Simulation summary

Q: What does GGA-PBEsol give for ScGa2AlN4 (space group #111) (at a pressure of 4 GPa) (remark: without LO-TO splitting)?
A: The highest phonon wavenumber at q = 0 (without LO–TO splitting) is 708 cm⁻¹.

Task: estimate the GGA-PBEsol result for Pd4SiGe (space group #187) (at a pressure of 6 GPa).
Answer: relative change in volume ΔV/V0 -2.952 %

Q: What does HSE06 hybrid DFT give for a two-dimensional crystal of HfSeTe (both in-plane lattice constants changed by +3.6%)?
A: The EA is 4.75 eV.

As measured, unstrained Cs2CuF6 (Fm-3m) has a volume of 19.41 Å³/atom (diffraction).
Task: estimate the PET-OMat-S (machine-learned potential) result for Cs2CuF6 (space group #225) (under biaxial strain of -1.5% in the (001) plane).
Answer: atomic volume 20.8 A^3/atom

Task: estimate the LDA+U result for Ca3SnTi2O9 (space group Cmmm).
Answer: atomic volume 11.8 A^3/atom

Experiment gives KBiO3 (phase not stated) a band gap of 2.04 eV.
Task: estimate the GGA-PBEsol result for KBiO3 (space group R-3c) (remark: doubtful: the gap is so narrow that the bands may be crossed or inverted).
Answer: computed bandgap 0.09 eV

Q: What does MACE-MPA-0 (machine-learned potential) give for CdHgZnS3 (space group #156)?
A: The E_form is -0.50 eV per atom.

Task: estimate the revTPSS result for TiMoN2 (space group #123).
Answer: density of states within about 0.2 eV of the Fermi energy 0.580 states/eV per atom and average Fermi velocity 5.272 10⁵ m/s

Q: What does PET-OMat-S (machine-learned potential) give for Sr2CoAg (space group P4/mmm)?
A: The atomic volume is 27.3 A^3/atom.

Q: What does r2SCAN meta-GGA give for GeMo2SnTe6 (space group R3)?
A: The total magnetic moment per atom is 0.44 μB/atom.

Task: estimate the mBJ result for AgTlI2 (space group #140) (+1% biaxial (001) strain at constant perpendicular cell length).
Answer: computed minimum direct band gap 2.025 eV

Task: estimate the vdW-DF-cx result for CoCu (space group #65) (at a pressure of 5 GPa).
Answer: total magnetic moment per atom 0.78 μB/atom

Q: What does GLLB-SC give for Tl2ClI (space group Amm2) (-3% uniaxial strain along [100])?
A: The hole effective mass mh* harmonically averaged over directions is 0.367 m_0.

Q: What does GGA-PBE give for WGeSiO6 (space group P2) (-1% biaxial strain in the (001) plane)?
A: The E(ε) − E(0) is 1.577 meV atom⁻¹ and the average in-plane stress (σxx + σyy)/2 (tensile > 0) is -1.324 GPa.

Task: estimate the GGA-PBE result for α-quartz silica (uniaxial strain ∥ [0001]: -3.6%).
Answer: strain averaged over the two transverse directions 0.469 %

In the lab, SnO (P4/nmm) shows a volume of 18.13 Å³/atom (296 K, diffraction).
Task: estimate the DFT-LDA result for alpha-tin monoxide (relaxed from Cmce).
Answer: atomic volume 16.9 A^3/atom

Q: What does PET-OMat-S (machine-learned potential) give for K2WO4 (space group Fd-3m)?
A: The Voigt–Reuss–Hill shear modulus is 16.74 GPa, the VRH-averaged elastic modulus E is 43.64 GPa, the elastic stiffness coefficient c11 is 68.94 GPa, the elastic stiffness coefficient c12 is 20.93 GPa and the elastic stiffness coefficient c44 is 13.11 GPa.

Task: estimate the PET-OMAD-S (machine-learned potential) result for Ta2TiMoC2 (space group #156).
Answer: atomic volume 13.0 A^3/atom

Q: What does PBE+D3 give for Sn4S5Se3 (space group #8) (Cm ordering, 54% unlike pairs) (remark: doubtful: it includes the strain energy of another functional's geometry)?
A: The total energy with respect to the Cm configuration with 33% unlike-atom pairs is -4.310 meV atom⁻¹.

Task: estimate the HSE06@PBE result for Ge3Si3N8 (space group P-6).
Answer: computed minimum direct band gap 4.509 eV

Q: What does revPBE give for SnGeO4 (space group I-4)?
A: The atomic volume is 19.7 A^3/atom.

Task: estimate the r2SCAN meta-GGA result for La2TaNbO8 (space group #5) (-2.25% biaxial (100) strain at constant perpendicular cell length).
Answer: average distance from each atom to its closest neighbor 1.975 angstrom, minimum distance from Ta to its nearest neighbors 1.867 angstrom and longest Ta–X distance (X = first-shell neighbor) 1.932 angstrom

Q: What does PET-OMat-S (machine-learned potential) give for ScTe (space group Fm-3m)?
A: The B0 is 64 GPa.

Q: What does MACE-MPA-0 (machine-learned potential) give for LiCrAsI (space group #156) (remark: without LO-TO splitting)?
A: The highest phonon wavenumber at q = 0 (without LO–TO splitting) is 272 cm⁻¹.

Q: What does PBE+D3(BJ) give for Pt3S2Se4 (space group Cm)?
A: The ρ is 9.421 g cm⁻³, the average distance from each atom to its closest neighbor is 2.461 angstrom, the lattice constant a is 11.48 angstrom, the b-axis lattice constant is 3.708 angstrom, the lattice parameter c is 7.998 angstrom and the β angle of the conventional unit cell is 92.64 degrees.

Q: What does WC give for CdCuF4 (space group P4/mmm) (remark: not the ground state; doubtful: a missing or small moment may come from starting with too little spin, or none)?
A: The largest atomic spin magnetic moment is 0.000 Bohr magnetons.

Q: What does GGA-PBE give for Fe5Co2In12 (space group #2)?
A: The E_form is 0.16 eV per atom.

Task: estimate the GGA-PBEsol result for cubic perovskite lead metastannate (space group #221) (at a pressure of 5 GPa).
Answer: isotropic Poisson ratio (VRH) 0.284, longitudinal sound velocity vl (polycrystalline) 5.747 km s⁻¹, transverse wave speed cT in a polycrystalline solid 3.154 km s⁻¹ and ΘD (elastic) 443.8 K

Task: estimate the r2SCAN meta-GGA result for InB5P6 (space group Cm).
Answer: E_form -0.15 eV per atom

Task: estimate the TPSS result for Y2GaN3 (space group #8).
Answer: atomic volume 15.4 A^3/atom

Task: estimate the GGA-PBEsol result for α-GeTe (space group R3m) (+2.4% uniaxial strain along [0001]).
Answer: strain averaged over the two transverse directions -0.477 %

Task: estimate the GGA-PBE result for Mn2IrCu (space group #47) (uniaxial strain ∥ [100]: -1.2%).
Answer: lattice constant a 2.692 angstrom, b-axis lattice constant 3.692 angstrom, lattice parameter c 5.243 angstrom, ρ 11.65 g cm⁻³, average distance from each atom to its closest neighbor 2.598 angstrom and minimum distance from Mn to its nearest neighbors 2.575 angstrom